Computed values

perovskite KNiF3 (Pm-3m) by HSE06 => band gap by HSE06 6.21 eV [measured: band gap 6.2 eV (cubic perovskite, approximate value)]
w-aluminum nitride by an estimate of the branch point => height of the branch point above the valence-band top 2.76 eV
LiFePO4 (Pnma), element: Li by HSE06 => mean voltage for removing all the Li, by HSE06 3.18 V
wurtzite zinc selenide by RPA => energy of the magnesium compound's zinc blende above its rock salt by the RPA 12 meV per formula unit
PSCl2F (Pnma) by r2SCAN+rVV10 => formation energy -1.20 eV/atom
rhombohedral cesium germanium bromide by r2SCAN => lattice constant of the cubic crystal in r2SCAN 5.542 Å, lowest polar frequency in r2SCAN -113 cm⁻¹, negative if imaginary, depth of the deepest polar well in r2SCAN 112.6 meV per formula unit, polarisation at the well's bottom in r2SCAN 30.1 μC/cm², polar mode's effective charge in r2SCAN 8.09 e
MgZn2O3 (R3m, rhombohedral), share: 27 by PBE0 with 27% exact exchange => band gap by PBE0 with 27% exact exchange 3.96 eV [measured: MgZn2O3 (alloy, P63mc): band gap 3.99 eV (film, optical transmission)]